{"compound": "defect chalcopyrite Ga2ZnTe4", "method": "GGA-PBE", "formation energy from the elements [eV per atom]": -0.38}
{"compound": "scheelite-type MoCaO4", "method": "GGA-PBEsol", "formation energy from the elements [eV per atom]": -2.63, "expt.": "formation enthalpy = -1546 kJ/mol (298 K, Kubaschewski's thermochemical tables)"}
{"compound": "Ir-Rh-Ni-Al compound IrRhNiAl3", "space_group": "P4mm, no. 99", "method": "GGA-PBEsol", "formation energy from the elements [eV per atom]": -0.89}
{"compound": "TaGe3", "space_group": "I4/mmm", "method": "vdW-DF2", "remark": "doubtful: it includes the strain energy of another functional's geometry", "formation energy from the elements [eV per atom]": 0.68}
{"compound": "TlYSe2 (thallium yttrium selenide)", "space_group": "I4/mcm, no. 140", "method": "r2SCAN meta-GGA", "formation energy from the elements [eV per atom]": -1.37}
{"compound": "HgBe2S3 (mercury beryllium sulfide)", "space_group": "P3m1, no. 156", "method": "GGA-PBEsol", "formation energy from the elements [eV per atom]": -0.66}
{"compound": "Ta2MoB6", "space_group": "R-3m", "method": "GGA-PBEsol", "formation energy from the elements [eV per atom]": -0.58}
{"compound": "rock salt CdSe", "method": "rSCAN", "formation energy from the elements [eV per atom]": -0.64, "expt.": "CdSe (P63mc): formation enthalpy = -32.6 kcal/mol (300 K)"}
{"compound": "Ta-Mo compound TaMo", "space_group": "Pm-3m, no. 221", "method": "SevenNet-l3i5 (machine-learned potential)", "formation energy from the elements [eV per atom]": -0.24}
{"compound": "HfTaC (hafnium tantalum carbide)", "space_group": "R3m, no. 160", "method": "r2SCAN meta-GGA", "formation energy from the elements [eV per atom]": -0.66}
{"compound": "Ta-Zn compound TaZn2", "space_group": "Fd-3m, no. 227", "method": "PET-MAD-S 1.6 (machine-learned potential)", "formation energy from the elements [eV per atom]": -0.17}
{"compound": "La3ScN", "space_group": "Pm-3m", "method": "LDA+SOC", "remark": "doubtful: it includes the strain energy of another functional's geometry", "formation energy from the elements [eV per atom]": -0.60}
{"compound": "Mg2Ni3B", "space_group": "R-3m", "method": "GGA-PBEsol", "formation energy from the elements [eV per atom]": -0.22}
{"compound": "famatinite-type Ga3InP4", "method": "PET-OMat-S (machine-learned potential)", "formation energy from the elements [eV per atom]": -0.36}
{"compound": "GeSiC2", "space_group": "P-4m2, no. 115", "method": "PET-MAD-S 1.6+D3(BJ) (machine-learned potential)", "formation energy from the elements [eV per atom]": -0.01}
{"compound": "Ag-Au-Sn compound AgAuSn", "space_group": "R3m, no. 160", "method": "PET-MAD-S 1.6 (machine-learned potential)", "formation energy from the elements [eV per atom]": 0.09}
{"compound": "AlHfC2 (aluminum hafnium carbide)", "space_group": "P-6m2, no. 187", "method": "PET-OMat-S (machine-learned potential)", "formation energy from the elements [eV per atom]": -0.10}
{"compound": "TiC2", "space_group": "P6/mmm", "method": "r2SCAN meta-GGA", "formation energy from the elements [eV per atom]": 0.45}
{"compound": "HfW3Al2C2 (hafnium tungsten aluminum carbide)", "space_group": "P3m1, no. 156", "method": "GGA-PBEsol", "formation energy from the elements [eV per atom]": -0.23}
{"compound": "NaCl-type BaTe", "method": "r2SCAN meta-GGA", "formation energy from the elements [eV per atom]": -2.12, "expt.": "formation enthalpy = -266 kJ/mol (NaCl type (B1), 298 K)"}
{"compound": "NbFeSb (niobium iron antimonide)", "space_group": "F-43m, no. 216", "method": "GGA-PBEsol", "formation energy from the elements [eV per atom]": -0.42}
{"compound": "double perovskite InBa2SbO6", "method": "GGA-PBEsol", "formation energy from the elements [eV per atom]": -2.28}
{"compound": "WMoIrPt", "space_group": "Pmm2", "method": "r2SCAN meta-GGA", "formation energy from the elements [eV per atom]": -0.32}
{"compound": "MoSeTe", "space_group": "R3m, no. 160", "method": "PBE+D3(BJ)", "formation energy from the elements [eV per atom]": -0.45}